Q: What does r²SCAN0 give for A-type cerium(III) oxide?
A: The cell volume per atom is 15.7 A^3/atom.
In the lab, Ce2O3 (P321) shows a volume of 15.80 Å³/atom (diffraction).